Computed values

Crystal; Symmetry; System; Method; Remark; Result; measured
BiSc2N3; Immm; -; DFT (PBE); -; computed direct gap Eg,dir 1.193 eV; -
monoclinic Ga2S3; Cc; -; PBE+D3; -; lowest optical phonon frequency at Γ (imaginary shown as negative) 70.54 cm-1; -
willemite-II Si3N4; I-43d; +1.5% uniaxial deformation along [001]; DFT (PBE); doubtful; reciprocal of the direction-averaged inverse hole effective mass 1.361 mₑ; -
HfSi3C2Ge2; R3m; -; PET-OMat-S (machine-learned potential); -; formation energy from the elements 0.11 eV atom⁻¹; -
elpasolite (K2NaAlF6); -; -; HSE06@PBE; -; computed direct gap Eg,dir 9.405 eV; -
LiLu4AlS8; F-43m; -; HSE06@PBE; -; computed band gap Eg 2.21 eV; -
Ni2Cu3; C2/m; -; DFT (PBE); doubtful; density of states N(E) averaged over approximately EF ± 0.2 eV 0.716 states/eV per atom; -
CoPt3Cu3; Imm2; -; DFT (PBE); doubtful: it includes the strain energy of another functional's geometry; formation energy from the elements 0.06 eV atom⁻¹; -
CoCu; P6_3/mmc; +1% equibiaxial strain in (0001); revTPSS; -; "density of states N(E) averaged over approximately EF ± 0.2 eV 0.736 states/eV per atom; Fermi-surface average of vF 4.005 10⁵ m/s; degree of spin polarisation around EF -56.56 %; largest atomic spin magnetic moment 1.620 μ_B"; -
NaTaSe3; R3c; -; DFT (PBEsol); -; lowest optical phonon frequency at Γ (imaginary shown as negative) 30.08 cm-1; -
PtIrSi; F-43m; -; rSCAN; -; "density of states N(E) averaged over approximately EF ± 0.2 eV 0.277 states/eV per atom; Fermi-surface average of vF 11.06 10⁵ m/s"; -
NiCrO4; Cmcm; +1.6% biaxial strain in the (001) plane; DFT (LDA); -; "lattice parameter a 5.470 Å; unit-cell edge length b 7.990 Å; cell parameter along the c axis 5.848 Å; ρ_calc 4.539 g/cm³; mean NN distance 1.698 Å; shortest bond length from Ni to its first coordination sphere 1.884 Å"; NiCrO4 (Cmcm): a = 5.482, b = 8.237, c = 6.147 Å (diffraction, on the paper's own axes)
alpha-cristobalite SiO2; P4_12_12; pressure: 4 GPa; DFT (PBEsol); -; "lowest optical phonon frequency at Γ (imaginary shown as negative) 80.42 cm-1; mean electronic dielectric constant ε∞ 2.553"; SiO2 (P43212) at ambient pressure: electronic permittivity 2.211 (in the basal plane)
NaBiS2; C2/m; -; DFT (PBEsol); -; "ρ_calc 5.240 g/cm³; mean NN distance 2.841 Å"; -
Au2HgInSn; P-6m2; -; DFT (PBEsol); -; density of states N(E) averaged over approximately EF ± 0.2 eV 0.379 states/eV per atom; -
ordered In0.25Ga0.75Se0.75S0.25; P3m1; -; DFT (LDA); -; reciprocal of the direction-averaged inverse hole effective mass 0.174 mₑ; -